| crystal | space group | case | functional | remark | result | measured |
|---|---|---|---|---|---|---|
| Sr3WS6 | C2/m | - | GGA-PBEsol | - | calculated direct gap Eg,dir 0.397 eV | - |
| As1 Cu3 Te4 | I-42m, no. 121 | sheared by +4.5% between the [110] and [001] axes | GGA-PBEsol | - | calculated E_gap 0.00 eV | - |
| Cd1 Hg1 Te3 Zn1 | I4mm, no. 107 | pressurized to 1 GPa | SevenNet-0 (machine-learned potential) | - | cell volume per atom 27.0 Å^3/atom | - |
| Co1 Rh1 Sn1 Ti1 | R3m, no. 160 | - | GGA-PBEsol | - | formation enthalpy -0.54 eV per atom | - |
| Fe4 Ni5 Pd4 | I4/m, no. 87 | - | PET-OMat-S (machine-learned potential) | - | cell volume per atom 12.7 Å^3/atom | - |
| Al3 As1 Ga3 N5 | Pmm2, no. 25 | - | SevenNet-0 (machine-learned potential) | doubtful: it relaxed to a cell whose proportions differ from the given one's by over 8% | lowest zone-center optical phonon frequency (negative if imaginary) 72.65 cm^-1 | - |
| Hg1 Li2 Se4 Si1 | C2, no. 5 | - | HSE | - | configurational energy (I-42m ordering taken as zero) -1.040 meV atom⁻¹ | - |
| PbO | P4/nmm | - | r2SCAN+rVV10 | - | effective mass of electrons 0.28 mₑ | - |
| AuSbO2 | P63/mmc | - | MACE-MPA-0 (machine-learned potential) | - | cell volume per atom 17.7 Å^3/atom | - |
| AgAlS₂ (silver aluminum sulfide) | Pna2₁, no. 33 | uniaxial strain ∥ [001]: -1.5% | HSE12s | - | calculated direct gap Eg,dir 3.546 eV; energy difference ΔE with respect to the unstrained lattice 1.316 meV atom⁻¹; applied uniaxial stress (σ > 0 for tension) -1.286 GPa | unstrained AgAlS2 (I-42d): band gap 3.13 eV (single crystal, room-temperature gap) |
| Ge3 S2 Sn3 Te4 | Pm, no. 6 | - | LDA | doubtful: it includes the strain energy of another functional's geometry | formation enthalpy -0.26 eV per atom | - |
| Ir3 Pd5 | C2/c, no. 15 | - | GGA-PBEsol | - | cell volume per atom 14.4 Å^3/atom | - |
| lithiotantite (LiTa₃O₈) | - | - | HSE | - | effective mass of electrons 1.83 mₑ | - |
| BaPtO₃ (barium platinate) | P6₃/mmc, no. 194 | - | HSE | - | calculated direct gap Eg,dir 3.844 eV | - |
| Al3 Ga2 In1 N6 | P3m1, no. 156 | -0.75% equibiaxial strain in (0001) | GGA-PBEsol | doubtful | ε∞ (isotropic average) 5.580; long-wavelength refractive index n∞ averaged over polarisation directions 2.362 | - |
| Al1 Mn5 Si2 | I4/mmm, no. 139 | - | GGA-PBEsol | - | polycrystalline shear wave velocity 3.910 km s⁻¹; Debye temperature ΘD from the average sound velocity 582.4 K | - |